DFT results

Task: estimate the HSE result for a (010) slab of CuAsTe3 (Cmc2_1, #36) (slab thickness = 9.3 Å) (remark: doubtful).
Answer: work function 4.6 eV

Task: estimate the GGA-PBEsol result for NbSn2 (I4/mcm).
Answer: volume 22 Å³ per atom
Experiment gives NbSn2 (Fddd) a volume of 22.19 Å³/atom (diffraction).

Task: estimate the r2SCAN+rVV10 result for a (110) slab of NiSn6Bi (C2/m, #12) (slab thickness = 3.4 Å).
Answer: density of states within about 0.2 eV of the Fermi level 0.543 states/eV per atom

Task: estimate the r²SCAN result for the (001) surface of YCrO3 (Pnma) (10.4 Å film) (remark: not the ground state).
Answer: surface energy 1.8 J/m²